First-principles data

crystal & symmetry & functional & mean atomic volume [A^3/atom] & measured \\
\hline
orthorhombic NbOs2Ir & Cmcm & DFT (r2SCAN) & 14.8 & - \\
L21 ScAu2In & - & DFT-PBE & 19.6 & volume 18.73 Å³/atom (diffraction) \\
monoclinic Hf2NbO5N & Pc & hybrid DFT (HSE06) & 11.2 & - \\
triclinic CuMoCl4 & P-1 & r²SCAN+rVV10 & 20.9 & - \\
tetragonal BaMn2GeTe & I4mm & r²SCAN+rVV10 & 25.7 & - \\
Ra2GdBiO6 & Fm-3m & DFT (r2SCAN) & 16.7 & - \\
monoclinic ordered CsGe0.25Si0.75 & Cc & DFT (r2SCAN) & 40.1 & - \\
Li2FeSiO4 & Pmn21 & r²SCAN+U & 10.3 & volume 10.44 Å³/atom (diffraction) \\
tetragonal ordered Ba0.25Sr0.25Ca0.5 & P4/mmm & DFT (r2SCAN) & 52.0 & - \\
cubic CaNiSb & P2_13 & DFT (r2SCAN) & 23.1 & - \\
monoclinic KTlPb2S3 & Pm & r²SCAN+rVV10 & 29.2 & - \\
La2YGe6 & Amm2 & DFT (r2SCAN) & 23.2 & - \\
tetragonal LiOsMoO6 & P4_2nm & DFT (r2SCAN) & 10.8 & - \\
pseudobrookite Fe2TiO5 & - & r²SCAN+U & 11.5 & volume 11.32 Å³/atom (diffraction) \\
hexagonal LaCd3P3 & P6_3/mmc & DFT (r2SCAN) & 24.4 & - \\
LuGaTeO6 & P312 & hybrid DFT (HSE06) & 11.9 & - \\
tetragonal CsNa2MnS4 & I-42m & DFT-PBE & 28.4 & - \\
tetragonal Ra11VO13 & P4/mmm & r²SCAN+U & 21.5 & - \\
tetragonal RbInSe2 & I4/mcm & DFT (r2SCAN) & 30.9 & RbInSe2 (C2/c): volume 32.77 Å³/atom (diffraction) \\
orthorhombic ordered Rb1.5Na0.5O & Ibam & DFT-PBE & 23.1 & - \\
La2CoO4 & Ibam & r²SCAN+U & 19.4 & La2CoO4 (Cmce): volume 13.50 Å³/atom (diffraction) \\
Rb2NaP & P63/mmc & r²SCAN+rVV10 & 33.0 & - \\
tetragonal Ti5ON4 & I4/mmm & DFT-PBE & 9.6 & - \\
orthorhombic K2HfF6 & Cmcm & DFT (r2SCAN) & 14.2 & - \\
orthorhombic MnCoP2 & Pmn2_1 & DFT-PBE & 11.4 & - \\
orthorhombic NaTlCl2 & Cmcm & r²SCAN+rVV10 & 26.2 & - \\
Mn3CuC & Pm-3m & DFT (r2SCAN) & 12.3 & - \\
orthorhombic GaPO4 & Cmm2 & DFT (r2SCAN) & 22.1 & GaPO4 (P3121): volume 12.74 Å³/atom (293 K, diffraction) \\
orthorhombic Ce2AlSi3 & Imm2 & DFT (r2SCAN) & 21.4 & - \\
NaAgSnSe2 & P-3m1 & HSEsol & 25.5 & - \\
HfTeSe & P3m1 & DFT (r2SCAN) & 29.5 & - \\
KGe3AsS5 & P1 & r²SCAN+rVV10 & 24.3 & - \\